## ordered Hg0.5Zn0.5S0.75Se0.25 (P3m1)
PBEsol0 results
theoretical minimum direct energy gap: 1.459 eV

## tin carbide (SnC) (Pmma)
r²SCAN results
DOS near E_F (about ±0.2 eV): 0.316 states/eV per atom

## CuZnSn2O6 (R3)
r²SCAN results
net magnetization: 0.10 μ_B/atom

## NbRh6Ge6 (P6/mmm)
GGA-PBEsol results
DOS near E_F (about ±0.4 eV): 0.473 states/eV per atom

## Ga2NP (R3m)
GGA-PBE results
formation enthalpy: -0.18 eV atom⁻¹

## ordered Sc0.25Ga0.25Al0.5N (P3m1), (0001) plane strained biaxially by +1.5%
PET-MAD-S 1.6 (machine-learned potential) results
average volume per atom: 11.8 Å³/atom

## ordered Ge1.5Si1.5N4 (P-6), (0001) plane strained biaxially by +0.75%
GGA-PBE results
remark: doubtful
directional harmonic mean hole mass ⟨1/m_h*⟩⁻¹: 3.134 m_e

## sulvanite-type copper niobium sulfide
GGA-PBEsol results
average volume per atom: 20.0 Å³/atom
lab value: volume = 20.80 Å³/atom (294 K, diffraction)

## TaNbO5 (Pmn21), (001) plane strained biaxially by -1.5%
GGA-PBE results
theoretical electronic band gap: 2.04 eV

## ordered CdSe0.25Te0.75 (P3m1), (0001) plane strained biaxially by -2%
GGA-PBE results
cell parameter a: 4.514 Å
unit cell dimension c: 15.30 Å
mass per unit volume: 5.603 g/cc
avg. NN distance r_NN: 2.775 Å
shortest Cd–neighbor distance in the first coordination shell: 2.683 Å
largest Cd–ligand distance in the first coordination shell: 2.866 Å

## K6NbPSe8 (R3), at the lattice parameters of K6NbSbSe8
r²SCAN results
avg. NN distance r_NN: 2.687 Å
average nearest-neighbor distance at the 4-coordinate P site: 2.229 Å

## LuTiTeO6 (P312)
MACE-MPA-0 (machine-learned potential) results
second-order elastic constant C44: 82.12 GPa